Calculated properties

## B2 CoTi
PBE results
C12: 117.9 GPa
C44: 66.91 GPa
largest on-site spin moment: 0.948 μB
Drude ħω_p (rms average over x, y and z): 4.954 eV
(ρλ)_avg over directions: 8.161 10⁻¹⁶ Ω m²
VRH Poisson's ratio: 0.319
experimental value: C12 = 129 GPa (rectangular parallelepiped resonance), C44 = 68 GPa (rectangular parallelepiped resonance)